double perovskite Ca$_{2}$InNbO$_{6}$
functional: r2SCANh
static dielectric constant κ: 25.9
measured: Ca(In0.5Nb0.5)O3 (alloy, perovskite): static permittivity = 30 (ceramic, microwave frequency)

Pb$_{2}$NbO$_{2}$(SeO$_{3}$)$_{2}$Cl (P2$_{1}$)
functional: HSE06+D3
computed E$_{g}$^dir: 3.76 eV

barium magnesium fluoride (Cmc2$_{1}$)
functional: revPBE+D3
average volume per atom: 15.2 Å³/atom
measured: volume = 14.47 Å³/atom (150 K, diffraction)

Pb$_{4}$(BO$_{3}$)$_{2}$(SO$_{4}$) (P2$_{1}$/c)
functional: r2SCANh
ΔE$_{f}$: -1.80 eV per atom

BaMnO3 (P63mc)
functional: DFT (PBEsol)
highest Γ-point phonon frequency including LO-TO splitting: 678 cm-1

terbium vanadate (I4$_{1}$/amd)
functional: rVV10
bulk modulus B$_{0}$: 135 GPa
measured: bulk modulus = 122 GPa (zircon, powder, 300 K, high-pressure synchrotron XRD)

fluorite zirconium dioxide
functional: r2SCAN+D3
highest Γ-point phonon frequency including LO-TO splitting: 671 cm-1
longitudinal-optical (LO) phonon frequency at the Brillouin zone center: 671 cm-1
measured: zone-centre LO phonon = 680 cm⁻¹ (fluorite)

half-Heusler MnNiSb (F$\bar{4}$3m)
functional: r2SCAN+rVV10
average volume per atom: 16.8 Å³/atom
measured: volume = 17.16 Å³/atom (diffraction)

defect pyrochlore silver antimonate
functional: rVV10
average volume per atom: 14.3 Å³/atom
measured: volume = 13.44 Å³/atom (298 K, diffraction)

CsBi$_{3}$Se$_{5}$ (Pnma)
functional: HSE06+D3
computed E$_{g}$^dir: 1.59 eV

europium(II) fluoride (Fm$\bar{3}$m)
functional: revPBE+D3
remark: without LO-TO splitting
highest optical phonon frequency at Γ: 271 cm-1

rutile-type iridium oxide
functional: HSEsol
a-axis lattice constant: 4.453 Å
c-axis lattice parameter: 3.125 Å
measured: a = 4.498, c = 3.154 Å (powder, X-ray diffraction peak positions)